Computed values

| crystal | space group | system | observed | theory | remark | result |
|---|---|---|---|---|---|---|
| ordered W0.75Mo0.25B2 | P3m1 | +1.12% [11-20]/[1-100] shear strain | - | PBE | - | ⟨d_NN⟩ 1.936 Å; shortest bond length from W to its first coordination sphere 2.216 Å; first-shell W bond distance (max.) 2.383 Å |
| Ge2BiSbTe5 | P1 | P1-type order, 67% pairs of dissimilar atoms | - | PBEsol | - | mass per unit volume 6.751 g/cm3; ⟨d_NN⟩ 2.855 Å; cell parameter a 7.329 Å; b lattice parameter 7.364 Å; c lattice constant 11.34 Å |
| PbGeSi4N8 | Pm | - | - | PBE | - | atomic volume 12.1 Å^3/atom |
| B2 CoTi | Pm-3m | - | a = 2.993 Å (B2) | PBE | - | cell parameter a 2.985 Å; mass per unit volume 6.665 g/cm3; ⟨d_NN⟩ 2.585 Å |
| NbW2C2N | P3m1 | (0001) plane strained biaxially by +2% | - | WC | - | average DOS within approximately ±0.2 eV of the Fermi level 0.237 states/eV per atom |
| LaLuO3 | P3m1 | - | - | r2SCAN | - | E_form -3.74 eV atom⁻¹ |
| Mo3ReS8 | Imm2 | +0.75% uniaxial deformation along [100] | - | GFN1-xTB (tight binding) | doubtful: it relaxed to a cell whose proportions differ from the given one's by over 8% | computed band gap 0.00 eV |
| marcasite-type NiSb2 | - | (010) plane strained biaxially by +1.6% | - | rev-vdW-DF2 | - | softest optical mode frequency at q = 0 (negative if unstable) 70.14 cm⁻¹ |
| GeP | - | sheet | - | r2SCAN+D3(BJ) | - | valence band maximum below the vacuum level 5.86 eV |
| Ba2ZrTiO6 | P4/mmm | - | Ba2ZrTiO6 (alloy, Pm-3m): band gap = 3.3 eV (diffuse reflectance) | HSE06 | - | computed band gap 3.63 eV |
| SrNbRu2Si2 | P4mm | - | - | MACE-MPA-0 (machine-learned potential) | - | softest optical mode frequency at q = 0 (negative if unstable) 79.79 cm⁻¹ |
| Co5Pd2 | C2/m | +3% biaxial strain in the (100) plane | - | LDA (VWN) | - | computed band gap 0.00 eV |
| W3VS8 | Pmm2 | - | - | PBE+D3(BJ) | - | cell parameter a 3.152 Å; b lattice parameter 11.93 Å; c lattice constant 5.464 Å; mass per unit volume 6.943 g/cm3; ⟨d_NN⟩ 2.381 Å |
| OsSnO | Pmn21 | biaxially strained by +2.4% in the (001) plane, cell otherwise fixed | - | MACE-MPA-0+D3(BJ) (machine-learned potential) | doubtful: it relaxed to a cell whose proportions differ from the given one's by over 8% | strain energy 11.92 meV per atom; half-trace of the in-plane stress tensor (compression negative) 5.012 GPa |
| ordered Zr0.5Ti0.5O2 | Pmma | (001) plane strained biaxially by -3% | - | PBEsol | - | strain energy 19.73 meV per atom; half-trace of the in-plane stress tensor (compression negative) -8.048 GPa |
| In2GaAlO6 | Cm | - | - | r2SCAN | - | conduction-band effective mass 0.25 m_0 |
| Ni5CuSe6 | R-3 | - | - | MACE-MPA-0 (machine-learned potential) | - | G_VRH 19.76 GPa; polycrystalline Young's modulus (Hill) 55.77 GPa; elastic stiffness coefficient c11 133.8 GPa; elastic stiffness coefficient c12 99.16 GPa; elastic stiffness coefficient c13 79.85 GPa; elastic stiffness coefficient c33 157.0 GPa |
| Mg3Bi2 | P-3m1 | using the Mg3Sb2 cell parameters | - | vdW-DF-C09 | without LO-TO splitting | ω_max(Γ) 256 cm⁻¹ |
| AsVSe4 | P-6m2 | on the lattice of SbVSe4 | - | optB88-vdW | - | average DOS within approximately ±0.2 eV of the Fermi level 0.412 states/eV per atom; spin polarisation near the Fermi level -21.06 %; largest atomic spin magnetic moment 1.015 μ_B |
| L11 CoPt | - | - | CoPt (P4/mmm): volume = 13.34 Å³/atom (diffraction) | PBE | - | atomic volume 13.6 Å^3/atom |
| ScTiN2 | P4/mmm | - | - | r2SCAN | without LO-TO splitting | ω_max(Γ) 602 cm⁻¹ |
| LiAlTaP3 | Ama2 | - | - | PBEsol | - | atomic volume 19.3 Å^3/atom |
| NiAs-type MoN | - | (10-10) plane strained biaxially by +0.75% | unstrained MoN (P63mc): volume = 10.01 Å³/atom (diffraction) | PBE | - | atomic volume 10.2 Å^3/atom |
| Zn2Hg2Se3Te | Pm | -2.4% uniaxial deformation along [100] | - | PBEsol | - | first-shell Te bond distance (max.) 2.745 Å; average transverse strain 0.806 % |
| PdNi2 | Immm | - | - | PBE | - | atomic volume 12.5 Å^3/atom |
| sudburyite (PdSb) | P63/mmc | (10-10) plane strained biaxially by +3% | - | MACE-MPA-0 (machine-learned potential) | - | softest optical mode frequency at q = 0 (negative if unstable) 65.23 cm⁻¹ |
| RuCo3Si8 | R-3m | - | - | GFN1-xTB (tight binding) | - | atomic volume 14.4 Å^3/atom |
| ordered Ga0.125Al0.875N | P3m1 | at a pressure of 1.5 GPa | - | PBE | - | atomic volume 10.7 Å^3/atom |
| W3GeSi5 | Cm | +1.5% uniaxial deformation along [010] | - | LDA | - | atomic volume 13.6 Å^3/atom |
| Ge2ZrTiO6 | Pmm2 | - | - | PBEsol | - | cell parameter a 3.850 Å; b lattice parameter 7.643 Å; c lattice constant 4.421 Å; mass per unit volume 4.854 g/cm3; ⟨d_NN⟩ 1.944 Å; shortest bond length from Ti to its first coordination sphere 1.710 Å |
| PtPd2 | I4/mmm | - | - | EAM (force field) | without LO-TO splitting | ω_max(Γ) 191 cm⁻¹ |
| ScYTi2O6 | R32 | at a pressure of 4.5 GPa | - | WC | - | magnetic moment 0.18 μB per atom |